compound; space group; case; method; remark; result; expt.
YNi2B2C; I4/mmm, No. 139; -; PBEsol; -; electronic DOS in a window of about ±0.2 eV centered on the Fermi energy 0.478 states/eV per atom; -
Nb2S3Se; P3m1, No. 156; -; LDA; -; electronic DOS in a window of about ±0.2 eV centered on the Fermi energy 0.886 states/eV per atom; -
NbSe2; -; isolated sheet, ε_xx = +3%, other strain components zero, x ∥ shortest lattice vector; rev-vdW-DF2; -; electronic DOS in a window of about ±0.2 eV centered on the Fermi energy 0.701 states/eV per atom; -
GaAl2; I4/mmm; +1.6% uniaxial strain along [100]; PBE; doubtful: the k-mesh, or the interpolation on it, may be too coarse; "electronic DOS in a window of about ±0.2 eV centered on the Fermi energy 0.358 states/eV per atom; average Fermi velocity 13.13 10⁵ m/s"; -
FeCoPd; P3m1, No. 156; -2% [0001] uniaxial strain; PBEsol; -; "electronic DOS in a window of about ±0.2 eV centered on the Fermi energy 1.156 states/eV per atom; average Fermi velocity 2.485 10⁵ m/s; near-E_F spin polarization -70.97 %; largest single-site spin moment (m_max) 2.717 μB; strain-induced change in total energy 3.253 meV atom⁻¹; uniaxial stress (+ tensile, − compressive) -4.175 GPa"; -
Rh2CdSn; Fm-3m, No. 225; at p = 7.5 GPa; vdW-DF2; -; "electronic DOS in a window of about ±0.2 eV centered on the Fermi energy 0.674 states/eV per atom; average Fermi velocity 3.683 10⁵ m/s"; -
AgSn; P-6m2, No. 187; -; r²SCAN; -; "electronic DOS in a window of about ±0.2 eV centered on the Fermi energy 0.333 states/eV per atom; average Fermi velocity 12.81 10⁵ m/s"; -
Pb3Si; P3m1; -; LAK; -; electronic DOS in a window of about ±0.2 eV centered on the Fermi energy 0.277 states/eV per atom; -
TaVN2; Imm2, No. 44; -; rSCAN; -; electronic DOS in a window of about ±0.2 eV centered on the Fermi energy 0.068 states/eV per atom; -
FeF2; P42/mnm; -; LAK; -; "electronic DOS in a window of about ±0.2 eV centered on the Fermi energy 0.408 states/eV per atom; near-E_F spin polarization -100 %; largest single-site spin moment (m_max) 3.743 μB"; ordered moment 3.93 μB (rutile, single crystal, for Fe, high-energy nonresonant magnetic x-ray diffraction)
Sn3P2S3; P-62m, No. 189; -; PW91; -; electronic DOS in a window of about ±0.2 eV centered on the Fermi energy 0.510 states/eV per atom; -
TeMoO6; P4/mmm, No. 123; at p = 6 GPa; PBE; doubtful: the average over energy may be far from the value at the Fermi level itself, and can even change the other way; electronic DOS in a window of about ±0.2 eV centered on the Fermi energy 0.077 states/eV per atom; -
Pb5C4Ge; P3m1; -; rVV10; -; electronic DOS in a window of about ±0.2 eV centered on the Fermi energy 0.256 states/eV per atom; -
TaVW2; P2/m; -; optB86b-vdW; -; electronic DOS in a window of about ±0.2 eV centered on the Fermi energy 0.822 states/eV per atom; -
PtCoB2; I-4m2, No. 119; -; LDA; -; electronic DOS in a window of about ±0.2 eV centered on the Fermi energy 0.275 states/eV per atom; -
MnTiS2Br2; Pmm2, No. 25; -; rev-vdW-DF2; -; "electronic DOS in a window of about ±0.2 eV centered on the Fermi energy 0.625 states/eV per atom; near-E_F spin polarization -7.94 %; largest single-site spin moment (m_max) 3.663 μB"; -
ThOs2Si2; I4/mmm; +1.5% uniaxial strain along [001]; LDA; -; electronic DOS in a window of about ±0.2 eV centered on the Fermi energy 0.544 states/eV per atom; -
LuIn3; Pm-3m; -; PBEsol; -; "electronic DOS in a window of about ±0.2 eV centered on the Fermi energy 0.421 states/eV per atom; free-carrier plasma energy averaged over all directions 6.651 eV; ρ_0λ averaged over transport directions 10.61 10⁻¹⁶ Ω m²"; -
NbCoNi2Al2; Amm2, No. 38; -; r²SCAN; -; electronic DOS in a window of about ±0.2 eV centered on the Fermi energy 0.535 states/eV per atom; -
PdNiP; P-62m, No. 189; -; LDA; -; electronic DOS in a window of about ±0.2 eV centered on the Fermi energy 0.668 states/eV per atom; -
B2 RuSi; -; sheared by +3.6% between the [001] and [110] axes; PBE; doubtful; electronic DOS in a window of about ±0.2 eV centered on the Fermi energy 0.126 states/eV per atom; -
Pb3NBi; Pm-3m, No. 221; -; LDA; doubtful; electronic DOS in a window of about ±0.2 eV centered on the Fermi energy 0.505 states/eV per atom; -
HfTe2; P-3m1, No. 164; biaxial ε_∥ = +1%, (0001) plane; rev-vdW-DF2; -; "electronic DOS in a window of about ±0.2 eV centered on the Fermi energy 0.207 states/eV per atom; average Fermi velocity 3.812 10⁵ m/s; strain-induced change in total energy 1.666 meV atom⁻¹; mean biaxial stress (tension positive) 0.900 GPa"; -
Mg6SnP; Amm2; -; PBEsol; doubtful; electronic DOS in a window of about ±0.2 eV centered on the Fermi energy 0.362 states/eV per atom; -